DFT results

Task: estimate the DFT-r2SCAN result for BaCuH3 (Pm-3m).
Answer: volume 12.0 Å³/atom

Q: What does r²SCAN+rVV10 give for calcium titanium nitride (CaTiN2) (Pmmn, no. 59)?
A: The net magnetic moment is 0.00 μB/atom.

Task: estimate the r²SCAN, averaged at 300 K result for calcium gallium tin nitride (CaGaSnN3) (R3m, no. 160).
Answer: mean hole mass 0.96 mₑ

Task: estimate the DFT-r2SCAN result for AlAuGeSe4 (I-4, no. 82).
Answer: formation energy -0.47 eV/atom

Task: estimate the r²SCAN+D4 result for AgI (R3m).
Answer: volume 32.2 Å³/atom
In the lab, AgI (P6mm) shows a volume of 34.45 Å³/atom (diffraction).

Q: What does PBEsol, Reuss's bound at 300 K give for BiCHo2 (P63/mmc, no. 194)?
A: The Reuss bulk modulus at 300 K by PBEsol is 83.3 GPa.

Task: estimate the r²SCAN, from the Fermi surface result for L12 MnPt3.
Answer: mean plasma frequency 6.19 eV

Q: What does DFT-r2SCAN give for Lu5YNiCu3 intermetallic (P4mm, no. 99)?
A: The volume is 21.1 Å³/atom.

Task: estimate the PBEsol, for the best-conducting or the mean polarisation result for calcium arsenide (CaAs) (P-62m, no. 189) (wavelength: 633, thickness: 10).
Answer: photon energy at which transitions between bands give an ε2 of 1 for the best-conducting or the mean polarisation 1.35 eV

Q: What does DFT-HSE06 give for KNbS2 (P63/mmc)?
A: The calculated band gap is 1.36 eV.

Q: What does DFT-r2SCAN give for CuHg intermetallic (Pm-3m, no. 221)?
A: The net magnetic moment is 0.00 μB/atom.

Task: estimate the DFT-PBEsol result for Ca2Mg2Cd7 intermetallic (Ibam, no. 72).
Answer: formation energy -0.19 eV/atom

Task: estimate the DFT-r2SCAN result for strontium platinum phosphide (SrPt2P2) (I4/mmm, no. 139).
Answer: volume 17.9 Å³/atom

Task: estimate the r²SCAN+rVV10 result for BeGe2N4Zn (Pc, no. 7).
Answer: volume 10.2 Å³/atom

Task: estimate the DFT-r2SCAN result for SrAg2Tl intermetallic (Pmma, no. 51).
Answer: density 8.26 g/cm³, energy above competing phases 23 meV/atom, cohesive energy 2.68 eV/atom and states at Fermi level 0.40 per eV per atom

Task: estimate the DFT-r2SCAN result for thorium(III) chloride (P63/m, no. 176).
Answer: volume 26.9 Å³/atom

Q: What does DFT-HSE06 give for AlGaGeO5 (C2/c, no. 15)?
A: The formation energy is -2.19 eV/atom.

Task: estimate the DFT-HSE06 result for Al2Br3I3 (P31m, no. 157).
Answer: calculated band gap 3.04 eV

Task: estimate the DFT-r2SCAN result for niobium dioxide fluoride (Imma, no. 74).
Answer: net magnetic moment 0.00 μB/atom

Q: What does r²SCAN, for the best-conducting or the mean polarisation give for strontium calcium palladium phosphide (Sr2CaPd3P3) (P-62m, no. 189)?
A: The energy of the lowest plasmon for the best-conducting or the mean polarisation is 3.56 eV.

Task: estimate the G0W0 with spin-orbit coupling result for SeTe2Tl2 (Pnma, no. 62).
Answer: calculated band gap 0.98 eV

Task: estimate the DFT-r2SCAN result for delafossite CuInO2 (R-3m).
Answer: calculated Kane energy of the transition across the least direct gap 0.00 eV

Task: estimate the DFT-r2SCAN result for VCr2C2 (Cmcm).
Answer: density 6.18 g/cm³, energy above competing phases 78 meV/atom and states at Fermi level 0.60 per eV per atom

Q: What does DFT-HSE06 give for antiperovskite Sr3SbN (Pm-3m)?
A: The formation energy is -0.99 eV/atom.